Computed values

## Pb<sub>2</sub>Cd<sub>3</sub>HgSe<sub>2</sub>Te<sub>4</sub> (Cm)
DFT-r2SCAN results
volume: 33 Å³ per atom

## InGa<sub>4</sub>Al<sub>3</sub>As<sub>8</sub> (Pm)
DFT-PBEsol results
volume: 23 Å³ per atom

## YScIn<sub>2</sub>N<sub>4</sub> (Pmm2)
DFT (LDA) results
volume: 12 Å³ per atom

## Na6ZnS4 (P63mc)
DFT-r2SCAN results
volume: 21 Å³ per atom

## Fe3CoPdNi (Amm2)
EAM (force field) results
volume: 12 Å³ per atom

## TaInS2 (P-6m2)
DFT-PBE results
volume: 21 Å³ per atom

## LaSc<sub>4</sub>InN<sub>6</sub> (C2/m)
DFT-PBEsol results
volume: 13 Å³ per atom

## Th<sub>2</sub>Cu (I4/mcm)
DFT-r2SCAN results
volume: 25 Å³ per atom
measured: volume 26.00 Å³/atom (diffraction)

## θ-Al<sub>2</sub>Cu
DFT-PBE results
volume: 15 Å³ per atom
measured: volume 14.96 Å³/atom (diffraction)

## HfZrS4 (P-1)
PET-OMat-S+D3(BJ) (machine-learned potential) results
volume: 22 Å³ per atom

## beta-tridymite SiO2 (P63/mmc)
DFT (LDA) results
volume: 17 Å³ per atom
measured: volume 15.23 Å³/atom (diffraction)

## Zn<sub>2</sub>GeSiN<sub>4</sub> (Pc)
MACE-MPA-0 (machine-learned potential) results
volume: 11 Å³ per atom